Compound & Symmetry & Case & Method & Remark & Result & measured \\
\hline
ordered Cd0.5Hg0.5Se & Cm, no. 8 & +1.5% biaxial strain in the (001) plane & PBEsol+D3 & doubtful: this method may have relaxed the cell to another structure than the given one & min. optical phonon freq. at Γ (imag. as negative) 21.90 cm-1 & - \\
N3 Nb1 V1 Zr1 & P6322, no. 182 & - & HISS & - & N(E) within ~0.4 eV of EF 0.281 states/eV per atom; spin polarization near EF -37.15 %; largest on-site spin moment 1.783 Bohr magnetons & - \\
Cu1 Ga1 Se2 & P3m1, no. 156 & on the lattice of CuInSe2 & LDA & - & N(E) within ~0.2 eV of EF 0.236 states/eV per atom & - \\
Hf2 O8 Pb1 Sn1 & C2, no. 5 & - & rev-vdW-DF2 & - & formation enthalpy -2.56 eV atom⁻¹ & - \\
Cu1 Li1 P6 Si4 & Cm, no. 8 & - & r²SCANh & - & mean atomic volume 18.2 A^3/atom & - \\
Mo1 W2 & Cmcm, no. 63 & - & HSE06 & without LO-TO splitting & highest optical phonon frequency at Γ 263 cm-1 & - \\
Al2 Ca3 Te6 & R3, no. 146 & -1% biaxial strain in the (0001) plane & PBEsol+D3 & - & mean atomic volume 34.8 A^3/atom & - \\
C4 Hf1 Nb1 Si2 & P3m1, no. 156 & -0.75% biaxial strain in the (0001) plane & MACE-MPA-0 (machine-learned potential) & - & strain energy per atom 1.278 meV atom⁻¹; mean biaxial stress (tension positive) -2.116 GPa & - \\
H2 Si1 Te1 & Cm, no. 8 & - & rVV10 & doubtful & min. optical phonon freq. at Γ (imag. as negative) 106.0 cm-1 & - \\
Al1 Bi2 Ga3 P2 & C2, no. 5 & - & r²SCAN & - & electron effective mass 0.04 m₀ & - \\
Ag1 Ti2 & I4/mmm, no. 139 & - & r²SCAN & - & formation enthalpy -0.05 eV atom⁻¹ & formation enthalpy -0.02384 eV/atom (powder, direct synthesis calorimetry) \\
Al4 As4 Cd1 S1 & R3m, no. 160 & - & PBEsol & doubtful & electron effective mass 0.12 m₀ & - \\
Fe3 Ni2 Pt1 & Cmmm, no. 65 & - & PBEsol & - & formation enthalpy -0.11 eV atom⁻¹ & - \\
Bi1 S3 Se1 Tl2 Y1 & Pm, no. 6 & - & r²SCAN+rVV10 & - & mean atomic volume 27.0 A^3/atom & - \\
Au1 Ca1 Si1 & Pmma, no. 51 & - & PBEsol & - & mean atomic volume 21.5 A^3/atom & - \\
ScAlSn & Cmcm & - & WC & - & formation enthalpy -0.46 eV atom⁻¹ & - \\
In4SbAs5 & Imm2 & on the lattice of In4GaAs5 & SevenNet-l3i5 (machine-learned potential) & without LO-TO splitting & highest optical phonon frequency at Γ 224 cm-1 & - \\
Hf2 S4 Se2 Ti1 & Cm, no. 8 & - & LDA & doubtful: the gap is so narrow that the bands may be inverted & hole conductivity effective mass (directional harmonic mean) 0.257 m₀ & - \\
α-SnO & P4/nmm, no. 129 & -3% uniaxial strain along [110], other dimensions held & optB88-vdW & without LO-TO splitting & highest optical phonon frequency at Γ 479 cm-1 & - \\
In2 N4 Sc1 Y1 & I4/mmm, no. 139 & - & PBEsol & - & single-crystal elastic constant C44 118.7 GPa; polycrystalline Poisson's ratio ν (Hill average) 0.239; longitudinal wave velocity of the polycrystalline aggregate 6.943 km/s; transverse acoustic velocity vT in polycrystalline form 4.068 km/s; θD^el 575.2 K & - \\
Mn3 Ru1 Si4 Y2 & C222, no. 21 & - & r²SCAN & - & N(E) within ~0.4 eV of EF 0.498 states/eV per atom; spin polarization near EF -7.51 %; highest Γ-point phonon frequency of the simulation cell 403.0 cm-1; largest on-site spin moment 2.923 Bohr magnetons; mixing energy relative to YMn2Si2 and YRu2Si2 in the I4/mmm structure -7.096 meV atom⁻¹ & - \\
Ni4 W1 & R-3m, no. 166 & on the lattice of WPd4 & PBEsol & - & magnetic moment per atom 0.42 Bohr magnetons per atom & - \\
Mo2 Pt1 Rh1 & I4/mmm, no. 139 & - & PBEsol & - & bulk resistivity at room temperature 13.6 uOhm cm & - \\
TiO2(B) & - & - & PBEsol & - & min. optical phonon freq. at Γ (imag. as negative) 120.0 cm-1; directionally averaged lattice thermal conductivity κL at 300 K 7.784 W m-1 K-1; directionally averaged lattice thermal conductivity at 300 K without isotope scattering 7.801 W m-1 K-1 & TiO2 (phase not stated): thermal conductivity 9 W/(m K) (approximate value) \\
Mg3 O4 Sn1 & P-4m2, no. 115 & - & MACE-MPA-0 (machine-learned potential) & - & mean atomic volume 13.8 A^3/atom & - \\
TaWSe3S & Pm & - & HSE06+D3(BJ) & - & formation enthalpy -0.85 eV atom⁻¹ & - \\
S6 Sn2 Zr1 & R-3, no. 148 & - & optB88-vdW & - & hole conductivity effective mass (directional harmonic mean) 0.686 m₀ & - \\
Fe1 Ni2 Te4 & C2/m, no. 12 & +3% biaxial strain in the (001) plane & CHGNet 0.3.0 (machine-learned potential) & - & mean atomic volume 20.6 A^3/atom & - \\
As2 B3 In1 P2 & P3m1, no. 156 & - & LDA & - & mean atomic volume 15.1 A^3/atom & - \\
HfZrSnSe6 & R3 & - & revTPSS & doubtful: it includes the strain energy of another functional's geometry & formation enthalpy -1.01 eV atom⁻¹ & - \\
Mn2AlB2 MAB phase & - & +1% uniaxial strain along [100] & r²SCAN+rVV10 & - & magnetic moment per atom 0.19 Bohr magnetons per atom & - \\
C3 Hf1 N3 Zr5 & P3m1, no. 156 & - & r²SCAN+SOC & - & N(E) within ~0.4 eV of EF 0.237 states/eV per atom & - \\